- Co3Ni5 (Pmm2, #25): SevenNet-0 (machine-learned potential) bulk modulus B 179 GPa
- CI3F (Pnma, #62): r2SCAN+D3(BJ) formation energy per atom -0.3 eV atom⁻¹
- B1 YSe, 1.5 GPa: DFT-LDA atomic volume 22 Å³/atom [measured: YSe (Fm-3m) at ambient pressure: volume = 23.76 Å³/atom (diffraction)]
- ScGa2 (Cmcm, #63): DFT (PBEsol) formation energy per atom -0.5 eV atom⁻¹